First-principles data

When NbTi3Ge2 in I4mm is calculated with PET-OMAD-S (machine-learned potential), the K0 is 137 GPa. We ran DFT-r2SCAN on the Sc-Ag-Cu-In compound ScAgCuIn in F-43m (+2% biaxial strain in the (001) plane, other dimensions held) (remark: without LO-TO splitting) and found that its top zone-centre optical mode is 200 cm⁻¹. We ran DFT-PBEsol on BaSrZn2SiAl in P3m1 (remark: doubtful) and found that its intraband plasma frequency ωp (isotropic average) is 3.620 eV, its ħω_p,ab is 4.388 eV, its Drude plasma frequency for light polarized along c is 0.893 eV and its ρλ figure of merit for c-axis transport is 102.6 10⁻¹⁶ Ω m². We ran DFT-PBEsol on MgZn2O3 in I4/mmm (-0.8% biaxial strain in the (001) plane) (remark: without LO-TO splitting) and found that its top zone-centre optical mode is 509 cm⁻¹. When InNbO4 (indium niobium oxide) in Pnc2 is calculated with r2SCAN+D3(BJ), the wavenumber of the lowest-lying optical phonon at the Brillouin zone centre (negative if imaginary) is 129.4 cm⁻¹, the mean high-frequency relative permittivity is 4.826 and the zero-frequency electronic refractive index (directional average) is 2.197. We ran HSE06+BSE on KNaTl2I4 in P2/m and found that its 589 nm refractive index with excitonic contributions included is 2.427. We ran MEAM (force field) on WNi4 in I4/m and found that its volume is 11.7 A^3/atom. As measured, WNi4 (I4/m) has a volume of 11.67 Å³/atom (diffraction). When Hf2TiVN2 (hafnium titanium vanadium nitride) in Pm is calculated with DFT-r2SCAN, the density of states within about 0.2 eV of the Fermi energy is 0.425 states/eV per atom, the intraband plasma frequency ωp (isotropic average) is 2.913 eV and the orientation-averaged ρλ product is 19.59 10⁻¹⁶ Ω m². When ZnSe (zinc selenide) (+4.5% uniaxial strain along [110], other dimensions held) is calculated with r2SCAN+D3(BJ), the E_strained − E_unstrained is 14.29 meV/atom and the tension-positive uniaxial stress is 4.791 GPa. When 1T-VS2 is calculated with r2SCAN+D3(BJ), the lattice parameter a is 3.247 Å, the cell parameter along the c axis is 5.704 Å, the density is 3.669 g/cm^3, the nearest-neighbor distance averaged over all atoms is 2.352 Å, the shortest V–neighbor distance in the first coordination shell is 2.352 Å and the maximum distance from V to its first-shell neighbors is 2.352 Å. Experiment gives it a = 3.22, c = 5.75 Å. When VTiZr4Hf2N4 in Imm2 is calculated with N12, the density of states within about 0.4 eV of the Fermi energy is 0.516 states/eV per atom. We ran DFT-r2SCAN on AlBN2 in R3m (+0.8% uniaxial strain along [0001]) and found that its lattice parameter a is 2.849 Å, its cell parameter along the c axis is 14.08 Å, its density is 3.312 g/cm^3, its nearest-neighbor distance averaged over all atoms is 1.647 Å, its shortest Al–neighbor distance in the first coordination shell is 1.803 Å and its maximum distance from Al to its first-shell neighbors is 1.885 Å.